Simulation summary

At the DFT-PBE level, hcp Tc (No. 194) shows an average volume per atom of 14.4 Å^3/atom. As measured, it has a volume of 14.30 Å³/atom (diffraction).
At the MACE-MPA-0 (machine-learned potential) level, Bi2O2Se (I4/mmm) (+0.8% biaxial strain in the (001) plane) shows an average volume per atom of 19.2 Å^3/atom. Measurements on unstrained Bi2O2Se (I4/mmm) find a volume of 18.49 Å³/atom (diffraction).
According to PET-OMat-S (machine-learned potential), trigonal S (No. 154) has an average volume per atom of 34.4 Å^3/atom. In experiments on S (Fddd), the volume is 25.76 Å³/atom (298 K, diffraction).
According to EAM (force field), rhombohedral CoAuAgPb (No. 166) (external pressure of 5 GPa) has an average volume per atom of 17.7 Å^3/atom.
At the DFT-PBE level, orthorhombic SrAl2TiO6 (No. 44) ((010) plane strained biaxially by -1%) shows an average volume per atom of 10.4 Å^3/atom.
According to DFT (r2SCAN), orthorhombic PtPdGeSi (No. 26) (uniaxial strain ∥ [001]: -0.8%) has an average volume per atom of 15.6 Å^3/atom.
According to DFT-PBE, hexagonal SiC (No. 194) has an average volume per atom of 8.5 Å^3/atom. Measurements on SiC (R3m) find a volume of 10.33 Å³/atom (diffraction).
According to SevenNet-l3i5 (machine-learned potential), cuprite (Cu2O) has an average volume per atom of 13.1 Å^3/atom. In the lab, it shows a volume of 12.97 Å³/atom (diffraction).